KMgBr3 (Pnma, orthorhombic) by PBE → E_form -1.61 eV per atom
Zn(OH)2·H2O (Pna21) by r2SCAN+rVV10 → E_form -1.19 eV per atom
KNdTiO4 (P4/nmm, tetragonal) by r2SCAN+rVV10 → E_form -3.30 eV per atom
DyIr4B4 (P4_2/n, tetragonal) by PBE → E_form -0.56 eV per atom
CoO (F-43m, cubic) by r2SCAN+U → E_form -1.23 eV per atom; vs measured: CoO (Fm-3m): formation enthalpy -237.9 kJ/mol
BaPdZnP2 (I-4m2, tetragonal) by r²SCAN → E_form -0.77 eV per atom
W7Co4B7Te2 (Cm, monoclinic) by r2SCAN+rVV10 → E_form -0.18 eV per atom
tetragonal spinel CoV2O4 by r2SCAN+U → E_form -2.21 eV per atom
CuFe2S6 (Pnnm, orthorhombic) by PBE → E_form -0.34 eV per atom
RhOF (Pmmn, orthorhombic) by r2SCAN+D4 → E_form -1.26 eV per atom
Cs3TaSnP4 (Cmm2, orthorhombic) by r²SCAN → E_form -0.54 eV per atom
Zr3OsPt2Sn3 (P-62m) by PBE → E_form -0.70 eV per atom
CoMn4O4(PO4) (I-4m2, tetragonal) by r²SCAN → E_form -1.89 eV per atom
CsAg2Sb2 (P4/mmm) by r²SCAN → E_form -0.23 eV per atom
SrSeF6 (Fm-3m, cubic) by r²SCAN → E_form -2.60 eV per atom
Y3Te4 (R-3m) by PBE → E_form -1.36 eV per atom
Cs3SbBr6 (R-3c, rhombohedral) by r2SCAN+rVV10 → E_form -1.53 eV per atom
KNi4Al2As2 (P4/mmm, tetragonal) by r²SCAN → E_form -0.51 eV per atom
LiGaMo2O8 (P-1, triclinic) by r²SCAN → E_form -2.15 eV per atom
AuTcF7 (P-1, triclinic) by r2SCAN+rVV10 → E_form -1.85 eV per atom
Ag2CdSe2 (P2_1, monoclinic) by r2SCAN+rVV10 → E_form -0.33 eV per atom
NaSCN (R3m, rhombohedral) by r²SCAN → E_form -0.39 eV per atom; vs measured: NaSCN (Pnma): formation enthalpy -39.94 kcal/mol (298 K)
satterlyite (Fe2(PO4)(OH)) by r2SCAN+U → E_form -1.92 eV per atom
Ra2FeGeO6 (Pmc2_1, orthorhombic) by r2SCAN+U → E_form -2.24 eV per atom
ordered MnSe0.5S0.5 (P4/nmm, tetragonal) by r²SCAN → E_form -0.96 eV per atom
Ti2CCl2 MXene by r2SCAN+rVV10 → E_form -1.66 eV per atom
LiMnGe2O6 (Pmna, orthorhombic) by r2SCAN+U+rVV10 → E_form -1.98 eV per atom
LuNi2Bi (F-43m, cubic) by r²SCAN → E_form 0.08 eV per atom
NbS4 (C2) by HSEsol → E_form -0.79 eV per atom
cubic Li3Bi by r2SCAN+rVV10 → E_form -0.62 eV per atom; vs measured: formation enthalpy -230 kJ/mol, or -0.6 eV/atom (298 K, thermochemical tables)
Li2Mn3F12 (R-3, rhombohedral) by r2SCAN+U → E_form -2.81 eV per atom
Mn3(CO3)F5 (P-62m, hexagonal) by r2SCAN+U → E_form -2.26 eV per atom